crystal & symmetry & case & functional & remark & result & measured \\
\hline
NbRh & P4/mmm & - & PBEsol & without LO-TO splitting & top optical phonon 223 cm-1 & - \\
rhombohedral palladium(II,IV) fluoride & R$\bar{3}$c & - & PBEsol & - & volume 13.3 Å³/atom & volume = 12.78 Å³/atom (diffraction) \\
sudburyite (PdSb) & P63/mmc & - & r2SCAN & - & phonon-limited resistivity at 300 K 14.6 μΩ cm & - \\
B4 zinc(II) oxide & - & 8 GPa & PBEsol & - & bulk modulus 182 GPa & ZnO (P63mc) at ambient pressure: bulk modulus = 143 GPa \\
bcc niobium metal & - & - & PBEsol & - & volume 17.5 Å³/atom & volume = 17.98 Å³/atom (diffraction) \\
YNiSb & F-43m & at 2 GPa & rSCAN & - & theoretical smallest direct gap 1.338 eV & - \\
rhombohedral aluminium carbide & - & 20 GPa & PBEsol & - & hole mass (harmonic mean over directions) 0.823 m_e; shear modulus (Hill average) 129.3 GPa; Young's modulus (Hill average) 328.6 GPa; elastic constant C11 432.1 GPa; elastic constant C12 197.3 GPa & - \\
V2WCN2 & P3m1 & - & PBEsol & doubtful & resistivity from phonons at 300 K (in the basal plane) 23.81 μΩ cm; resistivity from phonons at 300 K (along c) 71.41 μΩ cm; electron-phonon coupling constant λ 0.146; electrons' mean free path at 300 K 11.47 nm & - \\
cassiterite (stannic oxide) & - & - & LDA & - & volume 11.7 Å³/atom & volume = 11.92 Å³/atom (diffraction) \\
tetragonal Mo$_3$Al$_5$ & P4/mmm & - & PBEsol & - & lowest optical phonon at the zone centre (negative if imaginary) 95.28 cm⁻¹ & - \\
Zr3TaC4 & Pm-3m & - & PBEsol & doubtful & energy of mixing from ZrC and TaC in the Fm-3m structure -15.08 meV/atom & - \\
1T-lithium titanium disulfide & P$\bar{3}$m1 & +1.6% biaxial strain in (11$\bar{2}$0), no Poisson relaxation & PBEsol & - & mean distance to the nearest neighbour 2.482 Å; shortest distance from Li to its first shell of neighbours 2.572 Å; longest distance from Li to its first shell of neighbours 2.582 Å & - \\
Ti2Ga & P63/mmc & -4.5% biaxial strain in the (0001) plane, other dimensions held & PBEsol & - & phonon-limited resistivity at 300 K 41.4 μΩ cm & - \\
silver subfluoride (Ag$_2$F) & P$\bar{3}$m1 & - & r2SCAN & - & density of states within about 0.2 eV of the Fermi level 0.112 states/eV per atom; Drude plasma energy (mean over directions) 4.782 eV; Drude plasma energy (in the basal plane) 5.631 eV; Drude plasma energy (along c) 2.277 eV; resistivity times mean free path, ρλ (mean over directions) 23.48 10⁻¹⁶ Ω m²; resistivity times mean free path, ρλ (in the basal plane) 16.98 10⁻¹⁶ Ω m² & - \\
wurtzite SiGe & P63mc & - & GFN1-xTB (tight binding) & - & volume 23.2 Å³/atom & - \\
zinc-blende BP & F-43m & +3% biaxial strain in the (001) plane, other dimensions held & PBE & - & theoretical band gap 0.87 eV & unstrained BP (zinc blende, F-43m): band gap = 2.0 eV \\
zinc-blende ZnS & F-43m & - & PBEsol & - & longitudinal speed of sound in a polycrystal 5.456 km/s; transverse speed of sound in a polycrystal 2.865 km/s; elastic Debye temperature 356.0 K & longitudinal speed of sound = 5.38 km/s (sphalerite, isotropic polycrystalline average), transverse speed of sound = 2.56 km/s (sphalerite), Debye temperature = 340 K (β (cubic), single crystal) \\
cubic strontium diiodide & Fm$\bar{3}$m & - & PBE0@PBE & - & theoretical smallest direct gap 4.706 eV & - \\
AlB2-type yttrium diboride & - & 12 GPa & PET-OMAD-S (machine-learned potential) & without LO-TO splitting & top optical phonon 688 cm-1 & - \\
tetragonal diplatinum silicide & I4/mmm & under uniaxial strain of +2.25% in the [100] direction & PBEsol & - & phonon-limited resistivity at 300 K 4.5 μΩ cm & Pt2Si (I4/mmm): resistivity = 35.2 μΩ cm (film, 295 K, four-point probe) \\
hcp Sc & P63/mmc & - & PBE & - & volume 24.7 Å³/atom & volume = 25.00 Å³/atom (diffraction) \\
tetragonal hafnium orthosilicate & I4$_1$/amd & - & RPBE & - & theoretical band gap 5.41 eV & HfSiO4 (amorphous): band gap = 6.0 eV \\
rock-salt hafnium mononitride & - & 10 GPa & r2SCAN & - & phonon-limited resistivity at 300 K 13.2 μΩ cm & HfN (Fm-3m) at ambient pressure: resistivity = 33 μΩ cm (295 K, handbook value) \\
cubic boron nitride & F$\bar{4}$3m & biaxially strained by -1% in the (110) plane & PBE & - & hole mass (harmonic mean over directions) 0.529 m_e; energy relative to the unstrained cell 3.772 meV/atom; mean in-plane stress, positive in tension -10.31 GPa & - \\